Computed values

Formula	Space group	experimental value	Method	Formation energy [eV/atom]
Fe2Mo3O12	Pbcn	Fe2Mo3O12 (P21/c): formation enthalpy = -702 kcal/mol (298 K)	r2SCAN meta-GGA	-1.96
zinc pyrovanadate	Fd-3m	-	r2SCAN meta-GGA	-2.04
1T-niobium(IV) telluride	-	-	vdW-DF3-opt2	-0.42
Mg2In2Se4S	P-3m1	-	r2SCAN+rVV10	-1.05
Fe2Mg2Ge2N	C2/m	-	r2SCAN meta-GGA	-0.22
In3GaP4	P-43m	-	r2SCAN+rVV10	-0.37
TlAuTe3	C2/c	-	r2SCAN+rVV10	-0.13
cubic barium titanium oxide	Pm-3m	BaTiO3 (P4mm): formation enthalpy = -1660 kJ/mol (298 K, Barin's thermochemical tables)	r2SCAN+rVV10	-3.48